Calculated properties

* monoclinic C<sub>2</sub>H<sub>4</sub>O<sub>2</sub>SSe (Pc), at 1.5 GPa: TM electron effective mass 0.93 m0
* rhombohedral Ag<sub>2</sub>F<sub>3</sub> (R-3c), started as R-3: DFT-HSE06 (remark: doubtful: the run may have ended in a false, metastable or unconverged electronic or spin state) DOS within ~0.2 eV of E<sub>F</sub> 0.296 states/eV per atom
* tetragonal ordered Zr<sub>0.8</sub>Ti<sub>0.2</sub>Mg (P4/mmm), +2% biaxial strain in the (001) plane: DFT-HSE06 calculated E<sub>g</sub> 0.00 eV
* IrCuCdGa (I-4m2): DFT-PBEsol E<sub>f</sub> -0.02 eV atom⁻¹
* orthorhombic carbon monoxide (Pnma), at 0.5 GPa: GW (G0W0@HSE06) calculated minimum direct band gap 11.56 eV
* tetragonal CuFe<sub>2</sub>Cr (I4/mmm): MACE-MPA-0 (machine-learned potential) min. optical phonon freq. at Γ (imag. as negative) 174.4 cm-1
* tetragonal ordered Ba<sub>0.75</sub>Ca<sub>0.25</sub>Se (P4/mmm): DFT-HSE06 calculated E<sub>g</sub> 2.78 eV
* trigonal Ba<sub>3</sub>P<sub>2</sub>O<sub>2</sub>Te<sub>6</sub> (P-3m1): TPSSh calculated minimum direct band gap 0.388 eV
* cubic Fe<sub>2</sub>HfGe (Fm-3m): r2SCAN+SOC calculated E<sub>g</sub> 0.44 eV
* orthorhombic MoNi<sub>2</sub>Ge<sub>2</sub>Si<sub>4</sub> (C222): PET-OMat-S (machine-learned potential) (remark: without LO-TO splitting) ω<sub>max</sub>(Γ) 391 cm-1
* orthorhombic CoCuRu (Pmm2): DFT-r2SCAN calculated E<sub>g</sub> 0.00 eV
* orthorhombic SnBa<sub>3</sub>F<sub>2</sub> (Cmcm), at 1 GPa: DFT-r2SCAN average volume per atom 32.1 Å³ per atom
* Al5P2As3 (I-4m2): EV93 hole effective mass (harmonic mean over directions) 0.351 m0
* triclinic PdCo<sub>2</sub>Se<sub>4</sub> (P1), P1 order: DFT-PBEsol E<sub>f</sub> -0.31 eV atom⁻¹
* monoclinic In<sub>2</sub>Au<sub>6</sub>Co (C2/m): SevenNet-l3i5 (machine-learned potential) (remark: doubtful: it relaxed to a cell whose proportions differ from the given one's by over 8%) K<sub>0</sub> 108 GPa
* monoclinic BiKBaTe<sub>3</sub> (P2<sub>1</sub>/m): DFT-r2SCAN electron effective mass 0.33 m0
* MgCdGe (F-43m): MS0 E<sub>f</sub> -0.10 eV atom⁻¹
* monoclinic Fe<sub>7</sub>Hf<sub>2</sub> (C2/m): DFT-r2SCAN minimum first-shell coordination distance d<sub>min</sub> of Fe 2.402 Å, longest Fe–X distance (X = first-shell neighbor) 2.869 Å
* trigonal VHfSe<sub>3</sub>Te (P3m1): DFT-HSE06 magnetic moment per atom 0.24 μ_B/atom
* Al5PSb4 (I-4), at 1.5 GPa: PET-MAD-S 1.6 (machine-learned potential) average volume per atom 26.7 Å³ per atom
* GeSnSTe (R3m), +5.4% shear strain between [11-20] and [0001]: DFT-HSE06 calculated minimum direct band gap 0.506 eV, ΔE vs. the undeformed cell 6.673 meV atom⁻¹, shearing stress 1.648 GPa
* monoclinic Ti<sub>6</sub>C<sub>3</sub>S<sub>2</sub> (C2/m), -2% biaxial strain in the (100) plane: HSEsol average volume per atom 12.3 Å³ per atom
* monoclinic Rh<sub>5</sub>CrV<sub>2</sub> (Cm): DFT-r2SCAN (remark: doubtful) calculated E<sub>g</sub> 0.00 eV
* TaGe2 (P6222): PET-MAD-S 1.6 (machine-learned potential) average volume per atom 15.9 Å³ per atom; vs expt.: volume = 15.79 Å³/atom (diffraction)